How well do first-principles methods describe haidingerite (CaHAsO4·H2O)?

Density: calculated: r2SCAN+rVV10 3.08 g/cm³ | expt.: 2.962 g/cm³ (haidingerite, artificial)
Formation energy: calculated: r2SCAN+rVV10 -1.76 eV/atom | expt.: -410 kcal/mol for CaHAsO4(H2O), or -1.78 eV/atom (formation enthalpy, 298 K); -1715.4 kJ/mol for CaHAsO4(H2O), or -1.7779 eV/atom (formation enthalpy)
Volume: calculated: r2SCAN+rVV10 10.69 Å³/atom | expt.: 11.07 Å³/atom (diffraction)